Simulation summary

GeBi2Te4 (R3m)
functional: r2SCAN+rVV10
remark: doubtful
electron effective mass m*: 0.19 m_0

ThPt2Si2 (P4/nmm), (100) face, film 6.4 angstroms in thickness
functional: DFT-LDA
WF: 4.39 eV

LaAl2Ge2 (P-3m1), (11-20) face, film 6.5 angstroms in thickness
functional: DFT (PBE)
WF: 3.63 eV

FeSbAs (Pmn21), (100) face, film 7.6 angstroms in thickness
functional: DFT (PBE)
remark: doubtful
nearest-neighbor distance averaged over all atoms: 2.374 angstrom
film thickness (nucleus to nucleus): 6.244 angstrom
closest atom–atom distance: 2.268 angstrom

Si
functional: DFT (r2SCAN)
compression modulus: 97 GPa
experiment: bulk modulus = 97.9 GPa (298 K, adiabatic, Voigt-Reuss-Hill average)

Mg2SnGeO6 (R3), neutral Mg vacancy defect (site 1 of 2), simulation box of 40 atoms
functional: DFT (PBEsol)
net magnetic moment of the simulation cell (spin only): 2 μ_B
maximum local spin moment: 0.268 μ_B

CrAu4 (I4/m), (110) face, film 4.6 angstroms in thickness
functional: DFT (PBE)
magnetic moment: 0.82 μB/atom

PbSiC2 (R3m), (11-20) face, film 5.1 angstroms in thickness
functional: PET-OMAD-S (machine-learned potential)
surface energy γ: 1.05 J m-2

BeZn2S2Se (Imm2), (010) surface, 11.1 Å film
functional: DFT (r2SCAN)
E_vac − E_CBM: 2.86 eV

D03 FeCo3
functional: DFT (PBE)
N(E) within ~0.4 eV of EF: 1.246 states/eV per atom
spin polarization ratio near the Fermi energy: -75.14 %
maximum local spin moment: 2.646 μ_B
mixing energy relative to Fe and Co in the Im-3m structure: -36.73 meV/atom

As2Se3 (C2/m), freestanding sheet, layer count 3
functional: RPBE+D3
valence band maximum below the vacuum level: 5.02 eV

ReNCl4 (I4)
functional: PBE0
remark: doubtful
theoretical widest band gap in the vicinity of the Fermi level: 2.492 eV

Mn4Se3Te (Amm2), freestanding sheet, 1 layer thick
functional: PBE+D3(BJ)
formation energy from the elements: -0.16 eV atom⁻¹

CoFe (Pm-3m), (110) surface, 5.9 Å film
functional: DFT (PBEsol)
WF: 4.99 eV

SiSn (Imm2), Bi substituting for Sn (site 3 of 3), biaxial ε∥ = -1.2% on (001), 6.67% Bi
functional: DFT (PBE)
unit cell dimension a: 4.197 angstrom
cell parameter along the b axis: 4.246 angstrom
cell parameter along the c axis: 18.61 angstrom
average distance from the dopant site to its 4 nearest neighbors: 2.827 angstrom
change in average atomic volume: 0.892 %

TaMoCN (P3m1), (11-20) face, film 7.3 angstroms in thickness
functional: DFT (PBE)
nearest-neighbor distance averaged over all atoms: 2.093 angstrom
film thickness (nucleus to nucleus): 5.759 angstrom
closest atom–atom distance: 2.031 angstrom

BiSbTe3 (C2/m)
functional: r2SCAN+rVV10
theoretical lowest direct band-gap energy E_dir: 0.163 eV

CsRbGeF6 (F-43m), (110) face, film 12.7 angstroms in thickness
functional: DFT-LDA
theoretical lowest direct band-gap energy E_dir: 5.605 eV

In2SeS (R3m), freestanding sheet, layer count 2
functional: PBE+D3(BJ)
valence band maximum below the vacuum level: 5.79 eV

Ga2TeSe (R3m), freestanding sheet, 1 layer thick
functional: PBE+rVV10L
remark: doubtful
E_vac − E_CBM: 3.88 eV

Cu2WP2Cl2, neutral P vacancy defect in a sheet, simulation box of 28 atoms
functional: DFT (r2SCAN)
remark: doubtful
E_vac − E_CBM: 4.01 eV

ScAl2B5N8 (Cm)
functional: DFT (PBEsol)
electron effective mass m*: 0.49 m_0

HfZr3CN3 (P3m1), P substituting for C, site fraction 1/4
functional: DFT (r2SCAN)
N(E) within ~0.4 eV of EF: 0.254 states/eV per atom

Co4SiGe3 (Cm), (010) surface, 9.1 Å film
functional: DFT (PBEsol)
nearest-neighbor distance averaged over all atoms: 2.302 angstrom
film thickness (nucleus to nucleus): 7.479 angstrom
closest atom–atom distance: 2.233 angstrom

TaTi3 (Fm-3m)
functional: DFT (PBE)
formation energy from the elements: 0.10 eV atom⁻¹

TiSi (Cmmm), (010) face, film 18.8 angstroms in thickness
functional: DFT (PBE)
surface energy γ: 1.15 J m-2

Na3BiO4 (P2/c)
functional: DFT-LDA
theoretical widest band gap in the vicinity of the Fermi level: 2.171 eV
theoretical ε(lowest unoccupied) − ε(highest occupied): 1.175 eV
experiment: band gap = 2.61 eV (monoclinic, powder)

fergusonite YNbO4 (C2/c)
functional: HSE06@PBE
theoretical widest band gap in the vicinity of the Fermi level: 5.639 eV
theoretical ε(lowest unoccupied) − ε(highest occupied): 5.639 eV
experiment: band gap = 4.55 eV (monoclinic fergusonite, powder, UV-vis diffuse reflectance)

Cd2Zn3S4Se (R3m), neutral Zn vacancy defect (next to 4 S), 40-atom cell, μi = μi(pure element)
functional: SevenNet-l3i5 (machine-learned potential)
E_form: 3.47 eV

Cs2IBr (I4/mmm), Te substituting for Br, under -0.8% of biaxial strain in the (001) plane, 1 in 8
functional: PBE+D3
remark: doubtful: it includes the strain energy of another functional's geometry
substitutional energy: 3.52 eV

rhombohedral BiAlO3, (11-20) face, film 10.8 angstroms in thickness
functional: HSE06@PBE
valence band maximum below the vacuum level: 6.68 eV

HfZrO4 (P21/m)
functional: DFT (PBE)
unit cell dimension a: 5.261 angstrom
cell parameter along the b axis: 3.613 angstrom
cell parameter along the c axis: 7.222 angstrom
mass per unit volume: 8.074 g/cc
nearest-neighbor distance averaged over all atoms: 2.075 angstrom
conventional unit-cell parameter β: 90.02 deg